epsilon-InSe (P-6m2) (+3.38% shear strain between [1-100] and [0001]) was studied in r2SCAN+D3(BJ) (remark: without LO-TO splitting), where its top zone-centre optical mode equals 229 1/cm. In experiments on unstrained InSe (P-6m2), the highest zone-centre phonon is 226 cm⁻¹ (Raman scattering).